Simulation summary

formula & symmetry & case & experimental value & functional & remark & result \\
\hline
AuSn2Sb2 & Aea2 & - & - & PBEsol & - & calculated VBM–CBM gap 0.00 eV \\
Li$_{4}$TaBiNb$_{2}$O$_{12}$ & R3 & uniaxial strain ε = -3% along [0001] & - & r2SCAN+D3(BJ) & - & volume 10.5 Å3/atom \\
indium monoselenide (InSe) & - & freestanding sheet & - & RPBE & - & ionization potential (IP) 5.30 eV \\
tetragonal calcium titanate & I4/mcm & - & CaTiO3 (perovskite, Pnma): formation enthalpy -1658.5 kJ/mol, or -3.4379 eV/atom (298 K) & MACE-MPA-0 (machine-learned potential) & - & ΔE$_{f}$ -3.28 eV/atom \\
zinc silicon nitride (ZnSiN$_{2}$) & P3m1 & - & - & PBEsol & - & bulk modulus B$_{0}$ 183 GPa \\
InGaN2 & Pmc21 & -0.75% uniaxial strain along [010] & - & PBEsol & - & E$_{strain}$ 0.513 meV atom⁻¹; uniaxial tensile stress (negative in compression) -1.578 GPa \\
Ta6C5 & C2/m & - & - & LAK & - & density of states within about 0.4 eV of the Fermi energy 0.302 states/eV per atom \\
RbFeAsO$_{4}$ & Pna2$_{1}$ & - & - & PBE+U & - & net magnetization 0.57 Bohr magnetons per atom \\
TiPdSi2 & Pmn21 & - & - & PBE & - & density of states within about 0.2 eV of the Fermi energy 0.415 states/eV per atom \\
spinel zinc indate & - & uniaxial strain ε = +1.2% along [001] & - & HSE06@PBE & - & calculated E$_{g}$^dir 2.610 eV \\
fluorite-type titanium hydride & - & uniaxial strain ε = -1.2% along [111] & - & SCAN & - & density of states within about 0.2 eV of the Fermi energy 0.511 states/eV per atom; Fermi-surface average of v$_{F}$ 2.079 10⁵ m/s; E$_{strain}$ -0.755 meV atom⁻¹; uniaxial tensile stress (negative in compression) 1.332 GPa \\
Ga7AlSb8 & Pmm2 & - & - & PET-MAD-S 1.6 (machine-learned potential) & - & ΔE$_{f}$ -0.24 eV/atom \\
cubic perovskite strontium titanate & - & uniaxial strain ε = -3% along [111] & unstrained SrTiO3 (Pm-3m): volume 11.85 Å³/atom (diffraction) & r2SCAN & - & volume 11.8 Å3/atom \\
Sc$_{3}$AlN$_{4}$ & P2$_{1}$/m & (001) in-plane biaxial strain of -3.6% & - & r2SCAN & - & maximum first-shell Al–neighbour separation r$_{max}$ 2.129 Å; relative change in the (001) interplanar spacing 1.424 % \\
NiAg & R$\bar{3}$m & - & - & MACE-MPA-0 (machine-learned potential) & - & volume 14.5 Å3/atom \\
BiSbO$_{2}$Te$_{2}$ & Cmmm & under 1.5 GPa pressure & - & PBE & - & volume 24.0 Å3/atom \\
Al$_{2}$Sn$_{2}$O$_{7}$ & C2/m & - & - & HSE06@PBE & - & calculated E$_{g}$^dir 3.466 eV \\
Ga$_{3}$PAsSb & P3m1 & at the lattice parameters of In$_{3}$PAsSb & - & PBEsol & doubtful & Voigt–Reuss–Hill shear modulus 18.34 GPa; polycrystalline Young's modulus (Hill) 41.61 GPa; stiffness matrix element C11 43.44 GPa; stiffness matrix element C12 15.53 GPa; stiffness matrix element C13 -1.23 GPa; stiffness matrix element C33 57.65 GPa \\
CdMg$_{3}$SSe$_{3}$ & R3m & - & - & LDA & - & mass per unit volume 3.777 g/cm3; nearest-neighbor distance averaged over all atoms 2.490 Å; a 8.267 Å; lattice constant c 10.12 Å; avg. NN distance at the Mg site (4 neighbors) 2.515 Å \\
wurtzite boron arsenide & P6$_{3}$mc & - & BAs (F-43m): smallest direct gap 4.12 eV (298 K, ellipsometry) & GW (G0W0 from LDA) & - & calculated E$_{g}$^dir 2.678 eV \\
SnGeTe$_{2}$ & R$\bar{3}$m & shear strain of +2.25% between the [1$\bar{1}$00] and [0001] directions & - & PBEsol & - & nearest-neighbor distance averaged over all atoms 2.982 Å; minimum first-shell distance around Ge 2.946 Å; maximum first-shell Ge–neighbour separation r$_{max}$ 2.989 Å \\
CdMnSe$_{2}$ & Cm & (010) in-plane biaxial strain of -0.8% & - & LDA & - & effective mass of electrons 0.15 mₑ \\
TaSiC$_{2}$ & P6$_{3}$mc & - & - & PBEsol & - & density of states within about 0.4 eV of the Fermi energy 0.352 states/eV per atom \\
Sr$_{2}$CaGa$_{3}$Si$_{3}$H$_{3}$ & R3 & - & - & PBE & - & calculated VBM–CBM gap 0.49 eV \\